1. simple cubic Ge: r²SCAN bulk modulus K 81 GPa [experiment: Ge (diamond structure, Fd-3m): bulk modulus 77 GPa (single crystal)]
2. GaAlSb2 [R3m], uniaxial [0001] strain of -2.25%, laterally clamped: SevenNet-l3i5 (machine-learned potential) minimum optical phonon frequency ω_min at the Γ point (imaginary modes negative) 39.88 cm^-1
3. Ho6Sm2Ni5B12 [C2/m]: PBE ΔHf -0.3 eV/atom
4. MgPbO2 [P4mm]: rev-vdW-DF2 mass per unit volume 6.248 g/cm3, average nearest-neighbour interatomic distance 2.104 Å, a-axis lattice constant 3.993 Å, average of the 4 shortest interatomic distances from the Pb site 2.344 Å
5. Mg4SSe3 [Cm], Cm ordering, 46% unlike pairs: HSE06@PBE theoretical E_gap 3.7 eV
6. M'-type YTaO4, (100) plane strained biaxially by -1.5%: PBEsol average electron effective mass 1.61 m_e
7. Ta2TiVC4 [C2/m]: PBEsol a-axis lattice constant 10.12 Å, lattice constant b 3.077 Å, lattice parameter c 5.328 Å, mass per unit volume 10.34 g/cm3, average nearest-neighbour interatomic distance 2.150 Å, β angle of the conventional unit cell 100.1 deg
8. ReB4 [Immm], biaxially strained by +2.25% in the (010) plane, cell otherwise fixed: PBE theoretical E_gap 0.0 eV
9. NaLi2CuTiSe4 [P-42m], (001) plane strained biaxially by -3%: PBE theoretical E_gap 1.6 eV
10. famatinite (Cu3SbS4), (001) plane strained biaxially by -0.75%: PBEsol strain energy Es 0.582 meV per atom, mean in-plane stress (negative in compression) -0.599 GPa
11. Al2PSb [R3m], -1% biaxial strain in the (10-10) plane: PET-OMAD-S (machine-learned potential) minimum optical phonon frequency ω_min at the Γ point (imaginary modes negative) 67.38 cm^-1
12. Ga3AlAs3Sb [Cm], +0.8% [001] uniaxial strain: PET-OMat-S (machine-learned potential) mean atomic volume 25 Å³/atom
13. Ti2ReRu [Fm-3m]: PBE minimum optical phonon frequency ω_min at the Γ point (imaginary modes negative) 173.1 cm^-1
14. TaSbO5 [I4mm]: PBEsol mean atomic volume 18 Å³/atom
15. LiOH [P4/nmm], -1.6% uniaxial strain along [110]: r2SCAN+D3(BJ) minimum optical phonon frequency ω_min at the Γ point (imaginary modes negative) 290.8 cm^-1, average high-frequency dielectric constant 2.249, directionally averaged long-wavelength refractive index 1.500 [experiment: unstrained LiOH (P4/nmm): refractive index 1.464 (at 589 nm)]
16. YScSi2O7 [C2], (001) plane strained biaxially by -1%: PBE strain energy Es 1.873 meV per atom, mean in-plane stress (negative in compression) -2.209 GPa
17. PbSb2O6-type SrSb2O6, (0001) plane strained biaxially by -1.2%: PBE0@PBE theoretical minimum direct band gap 5.654 eV
18. B3BiAsSb [P3m1]: PBEsol average electron effective mass 0.29 m_e
19. In2Al2PAs3 [Cm], -1.6% [010] uniaxial strain: PET-OMAD-S (machine-learned potential) strain energy Es 1.651 meV per atom, uniaxial stress (+ tensile, − compressive) -1.349 GPa
20. TaRu3 [P63/mmc]: SCAN (remark: doubtful: it includes the strain energy of another functional's geometry) structural energy difference relative to the Pm-3m form 14.83 meV per atom
21. GdCu5 [P6/mmm], biaxially strained by +2% in the (0001) plane, cell otherwise fixed: PBE theoretical E_gap 0.0 eV
22. zinc-blende CdTe [F-43m]: HSE06 theoretical minimum direct band gap 1.176 eV [experiment: band gap 1.44 eV]
23. In4GaAl2As7 [R3m], at the lattice parameters of In4GaAl2P7: PBE theoretical E_gap 0.3 eV
24. B2NP [P3m1]: HSE06 theoretical E_gap 1.2 eV
25. RbNaGeF6 [P3m1]: PBE mean atomic volume 17 Å³/atom
26. Ga2AlSbAs2 [I-4m2]: PET-OMAD-S (machine-learned potential) bulk modulus K 58 GPa
27. CO2 [C2/c]: PBEsol average of the 4 shortest interatomic distances from the C site 1.395 Å
28. LaNi2SnPb [I4mm]: r²SCAN DOS within ~0.2 eV of EF 0.753 states/eV per atom
29. FeSb2 [Pnnm]: PET-OMat-S (machine-learned potential) (remark: without LO-TO splitting) highest optical phonon frequency at Γ 270 cm^-1 [experiment: highest zone-centre phonon 277 cm⁻¹ (at 5 K, by infrared reflectance, on a single crystal)]
30. YV2Fe4Si6 [Cmcm]: PBE mean atomic volume 13 Å³/atom
31. SnReS4 [P-6m2]: PBE+D3(BJ) mean atomic volume 20 Å³/atom
32. Cd5SSe2Te2 [R3m], +0.5% [0001] uniaxial strain: PBE a-axis lattice constant 4.459 Å, lattice parameter c 55.02 Å, mass per unit volume 5.297 g/cm3, average nearest-neighbour interatomic distance 2.690 Å, shortest Se–neighbor distance in the first coordination shell 2.680 Å, longest Se–neighbour distance in the first coordination sphere 2.715 Å